Compound, Space group, Case, Method, Volume [Å³/atom], expt.
In₇GaSe₄S₄, "P3m1, #156", +1.5% axial strain in the [0001] direction, PET-OMat-S+D3(BJ) (machine-learned potential), 27.6, -
CdPb₄S₃Se₂, "I4/mmm, #139", -, r2SCAN, 27.0, -
SrLaVO₄, "Cmmm, #65", -, MACE-MPA-0 (machine-learned potential), 13.9, -
BaCaSc4O8, F-43m, -, r2SCAN, 14.3, -
LaPtGa₂, "Cmmm, #65", under biaxial strain of -4.5% in the (010) plane, r2SCAN, 20.0, -
Os2Al3Ga, C2, -, PET-OMat-S (machine-learned potential), 14.3, -
Ag₂AlGaSe₄, "I4̄, #82", under biaxial strain of +0.8% in the (001) plane, r2SCAN, 24.8, -
NiAs-type MgTe, P63/mmc, -, r2SCAN+D3(BJ), 25.7, MgTe (P63mc): volume = 32.42 Å³/atom (diffraction)
ZrIr, P4/mmm, -, PET-OMat-S (machine-learned potential), 17.9, ZrIr (Pm-3m): volume = 18.26 Å³/atom (diffraction)
In₄HgS₃, "P2/c, #13", -, r2SCAN, 23.8, -
NiAgPd2Au2, P3m1, -, PBEsol, 15.1, -
Cd5Cu, Cmmm, at 2 GPa, r2SCAN, 19.1, -